DFT results

YScTl2Te4 [P2/m] by LDA (VWN) → calculated smallest direct gap 0.237 eV
monoclinic CdHgZn2S3Se [Cm, #8] by TASK → calculated smallest direct gap 1.996 eV
trigonal CaSbAsO6 [P312, #149] by LMBJ → calculated smallest direct gap 5.618 eV
rhombohedral Na2InBiI6 [R3, #146], -1% biaxial strain in the (0001) plane by HSE06 → calculated smallest direct gap 2.220 eV, hole mass (harmonic mean over directions) 0.428 m_e, energy relative to the unstrained cell 0.496 meV/atom, mean in-plane stress, positive in tension -0.160 GPa
monoclinic K2OsO2F4 [C2/m, #12] by HSE06 → calculated smallest direct gap 3.229 eV
triclinic Ag2CuAsO4 [P1, #1] by WC (remark: doubtful: the gap is so narrow that the bands may be crossed or inverted) → calculated smallest direct gap 0.585 eV
C2N2S [Pbca], +3% biaxial strain in the (100) plane by GW (G0W0 from PBE) → calculated smallest direct gap 6.960 eV
monoclinic ordered Ga0.875Al0.125N [Cm, #8], at 2 GPa by PBEsol → calculated smallest direct gap 2.194 eV
rhombohedral ordered Zn0.5Cd0.5Se [R3m, #160] by B3PW91 → calculated smallest direct gap 2.021 eV [lab value: Zn0.5Cd0.5Se (alloy, F-43m): band gap = 2.1 eV (experimental value quoted from Adachi's 2009 compilation)]
trigonal Hf5S2Se6Te2 [P3m1, #156], +2.4% biaxial strain in the (0001) plane by LAK → calculated smallest direct gap 0.625 eV
monoclinic ZnCdSbN3 [Cm, #8] by LAK → calculated smallest direct gap 0.564 eV
hexagonal Bi2Si3Se9 [P63/m, #176] by HSE06+D3 → calculated smallest direct gap 2.213 eV
C7H9NO2S [P1] by LDA → calculated smallest direct gap 3.990 eV
monoclinic ordered IrI2.5Br0.5 [Cm, #8] by HSE06 → calculated smallest direct gap 2.428 eV
C6H16B2Cl4N2 [P-1], +1.5% biaxial strain in the (001) plane by HSE06+D3 → calculated smallest direct gap 7.513 eV
tetragonal Rb2SBr4 [I4/mmm, #139], +1.5% shear strain between [100] and [001] by PBEsol+D3 → calculated smallest direct gap 1.745 eV
hexagonal TiSiC2 [P63mc, #186], on the lattice of HfSiC2 by LDA → calculated smallest direct gap 1.165 eV
monoclinic Ba3Tl2P4 [C2/c, #15] by r2SCAN → calculated smallest direct gap 0.978 eV
C7H9NO6S [P-1], at 1 GPa by HSE06+D3(BJ) → calculated smallest direct gap 4.266 eV
C2H6N10O2 [P-1], at 1.5 GPa by DD-r2SCANH → calculated smallest direct gap 6.128 eV
ZnTe [F-43m], +1.2% shear strain between [110] and [001] by HSE06 → calculated smallest direct gap 2.114 eV, hole mass (harmonic mean over directions) 0.232 m_e, energy relative to the unstrained cell 0.421 meV/atom, shear stress 0.384 GPa [lab value: unstrained ZnTe (F-43m): hole mass = 0.68 m_e; unstrained ZnTe (zincblende, F-43m): band gap = 2.3 eV]
monoclinic C8H18N2Te4 [C2/m, #12], +1.5% biaxial strain in the (100) plane by HSE12 → calculated smallest direct gap 2.118 eV, hole mass (harmonic mean over directions) 1.014 m_e
delta-GaSe [P63mc, #186] by r2SCAN+D3(BJ) → calculated smallest direct gap 1.431 eV [lab value: GaSe (P63mc): band gap = 3.5 eV (film, 1 layer, 77 K, scanning tunnelling spectroscopy)]
YZnPTe [R-3m] by HSE06+D3(BJ) → calculated smallest direct gap 0.677 eV
Pd2SiS6 [C2/m] by r2SCAN+D3(BJ) → calculated smallest direct gap 0.985 eV
rhombohedral Pb3SnSe4 [R-3m, #166] by r2SCAN → calculated smallest direct gap 0.368 eV
tetragonal ordered Ba0.8Ca0.2O [I4/m, #87] by TASK → calculated smallest direct gap 3.551 eV
triclinic C8H9NSe [P-1, #2], at 1 GPa by HSE06+D3(BJ) → calculated smallest direct gap 2.910 eV
rhombohedral Mg2BO3F [R-3c, #167] by HSE06 → calculated smallest direct gap 6.504 eV, shear modulus (Hill average) 20.86 GPa, Young's modulus (Hill average) 57.61 GPa, elastic constant C11 164.6 GPa, elastic constant C12 67.49 GPa, elastic constant C13 53.70 GPa
γ-TeO2 [P212121, #19], +2.25% shear strain between [010] and [100] by HSE06 → calculated smallest direct gap 4.572 eV, hole mass (harmonic mean over directions) 3.118 m_e, energy relative to the unstrained cell 0.642 meV/atom, shear stress 0.543 GPa [lab value: unstrained TeO2 (alpha-TeO2 (paratellurite), P41212): smallest direct gap = 3.79 eV (powder, diffuse reflectance spectroscopy)]
trigonal Ga7AlSe5S3 [P3m1, #156], at 2 GPa by LDA → calculated smallest direct gap 1.151 eV
rhombohedral MgSc2SiS6 [R-3, #148] by HSE06 → calculated smallest direct gap 2.405 eV, shear modulus (Hill average) 35.62 GPa, Young's modulus (Hill average) 91.54 GPa, elastic constant C11 117.5 GPa, elastic constant C12 45.18 GPa, elastic constant C13 44.77 GPa